1. Ag3AuHg2O8 (space group P-1), -2% axial strain in the [100] direction: PBEsol volume 12.7 Å³/atom
2. Ti2Pd2GaSb (space group Ama2): r2SCAN energy of formation -0.67 eV/atom
3. HfVS3Te (space group P3m1): r2SCAN+SOC density of states within about 0.2 eV of the Fermi level 0.390 states/eV per atom, largest spin moment on one atom 1.557 μB, largest orbital moment on one atom, in size 0.048 μB
4. NbO2 (space group C2/m): MACE-MPA-0 (machine-learned potential) elastic Debye temperature 399.0 K; vs experiment: NbO2 (I41/a): Debye temperature 591 K (single crystal, 295 K, from elastic constants, ultrasonic pulse transit times)
5. La2Co3RuGe4 (space group P-4m2): PBEsol (remark: without LO-TO splitting) top optical phonon 306 cm-1
6. Mn2Co5Pt (space group P4mm), +3% isotropic strain within the (110) plane: TM net moment 1.99 μB/atom
7. Hg2MgSTe2 (space group I-4m2), ε_biax = +1% in the (110) plane, all other strains zero: PET-OMat-S (machine-learned potential) energy relative to the unstrained cell 1.558 meV/atom, mean in-plane stress, positive in tension 0.748 GPa
8. Rb4Te3Se (space group Pm): rMS-RPBEl hole mass (harmonic mean over directions) 0.740 m_e
9. Ag2VPO6 (space group C2/m): GLLB-SC (remark: doubtful) hole mass (harmonic mean over directions) 4.375 m_e
10. TiCrAs2 (space group Pmc21): WC density of states within about 0.2 eV of the Fermi level 0.701 states/eV per atom, spin polarisation near the Fermi level -3.39 %, largest spin moment on one atom 2.292 μB
11. LiSr2AgP2 (space group Amm2): PBEsol mean electron mass 0.37 m_e
12. Ca2Pt2GaSn3 (space group Cm), at 1 GPa: PET-OMAD-S (machine-learned potential) volume 21.1 Å³/atom
13. Au5Al2 (space group C2/c), in the unit cell of Cd5Al2: PBEsol density of states within about 0.4 eV of the Fermi level 0.334 states/eV per atom
14. HfSn2SSe5 (space group P3m1): B3PW91 calculated smallest direct gap 2.022 eV
15. WMo5N3 (space group P3m1): HSE06 calculated band gap 0.00 eV
16. KNbS3 (space group Amm2), uniaxially strained by -3.6% along [001], zero transverse strain: LDA energy relative to the unstrained cell 8.858 meV/atom, uniaxial stress, positive in tension -3.470 GPa